Simulation summary

tetragonal Ba2TiSnSe6 (P4/mmm) by DFT (PBEsol) -> volume 27.3 Å³/atom
hexagonal Ba3C (P6_3/mcm), biaxially strained by +0.5% in the (0001) plane by RPBE -> volume 45.9 Å³/atom
L12 CuPt3 (Pm-3m) by DFT-LDA -> volume 13.9 Å³/atom
Ni3TeO6 (R3) by DFT (PBEsol) -> volume 10.2 Å³/atom; vs observed: volume = 10.34 Å³/atom (diffraction)
Sn4SSe3 (Pmmm) by DFT (PBE) -> volume 27.1 Å³/atom
K2TaNbO6 (P4/mmm) by DFT (PBE) -> volume 13.1 Å³/atom
monoclinic W2CoNiSi8 (P2/m) by DFT (PBE) -> volume 14.5 Å³/atom
Cd3Hg3SSe5 (P3m1) by PBE+D3 -> volume 28.4 Å³/atom